Computed values

Calculations on RhPb (P6/mmm) with vdW-DF-cx yield a formation enthalpy of -0.03 eV/atom. Measurements on RhPb (P6/mmm) find a formation enthalpy of -33 kJ/mol, or -0.171 eV/atom (high-temperature direct synthesis calorimetry).
With HSE06+D3, we obtain for B1 BaS a theoretical energy gap of 3.06 eV. Experiment gives BaS (Fm-3m) a band gap of 3.78 eV (rock salt, indirect).
Calculations on orthorhombic CaZrO3 (Pnma) with r²SCAN+D3 yield a shear modulus (isotropic average) of 94.7 GPa, an isotropic Young's modulus of 239 GPa, a Poisson's ratio (polycrystalline average) of 0.261, an elastic stiffness c11 of 318 GPa, an elastic stiffness c12 of 93.1 GPa and an elastic stiffness c13 of 122 GPa. When it is measured, the Young's modulus is 180 GPa (ceramic).
Calculations on monoclinic barium gallium selenide BaGa4Se7 (Pc) (lattice parameters and atomic positions from r2SCAN+rVV10) with r²SCAN+rVV10 with independent particles and HSE06's gap, where absorption reaches 1 per μm yield a theoretical optical bandgap (E_g^opt) of 2.79 eV. When it is measured, the band gap is 2.64 eV.
Calculations on monoclinic NdPO4 with revPBE+D3 yield a static dielectric constant κ of 11.7. When NdPO4 (P21/c) is measured, the static permittivity is 10.3 (ceramic, microwave frequency).
Calculations on sanbornite (BaSi2O5) (lattice parameters and atomic positions from r2SCAN+rVV10) with r2SCAN yield an optical permittivity ε_opt of 2.65.
Calculations on Ni (Fm-3m) with r²SCAN+rVV10 yield a shear modulus (isotropic average) of 113 GPa, an isotropic Young's modulus of 290 GPa, a Poisson's ratio (polycrystalline average) of 0.288, an elastic stiffness c11 of 322 GPa, an elastic stiffness c12 of 180 GPa and an elastic stiffness c13 of 180 GPa. In the lab, it shows a shear modulus of 75.8 GPa (293 K), a Young's modulus of 210 GPa (fcc), a Poisson's ratio of 0.3 (fcc), a C11 of 250 GPa (single crystal, 298 K, demagnetised) and a C12 of 150 GPa (fcc, single crystal).
Calculations on orthorhombic Y-Cu compound YCu2 (Imma) with PBEsol yield a shear modulus (isotropic average) of 22.9 GPa, an isotropic Young's modulus of 63.5 GPa, a Poisson's ratio (polycrystalline average) of 0.387, an elastic stiffness c11 of 145 GPa, an elastic stiffness c12 of 66.7 GPa and an elastic stiffness c13 of 97.9 GPa.
With r²SCAN0, we obtain for pyrochlore Cd2Re2O7 a net spin moment of 0.36 μB/atom.
With rVV10, we obtain for NbFeSb (F-43m) a B_0 of 159 GPa.
With PBE0, we obtain for alpha-GaF3 an atomic volume of 12.2 Å3/atom. Experimentally, it has a volume of 11.77 Å³/atom (293 K, diffraction).
Calculations on tetragonal KAg2PS4 (I-42m) with r²SCAN0 yield an atomic volume of 22.7 Å3/atom. Experimentally, it has a volume of 22.56 Å³/atom (diffraction).